DFT results

| compound | space group | system | functional | result | observed |
|---|---|---|---|---|---|
| cubic KTO | - | (111) biaxial strain, ε = +1.6% | MACE-MPA-0 (machine-learned potential) | volume 13.4 Å^3/atom | unstrained KTaO3 (Pm-3m): volume 12.69 Å³/atom (298 K, diffraction) |
| BAlN2 | P-4m2 | - | HSE06@PBE | theoretical minimum direct band gap 4.439 eV | - |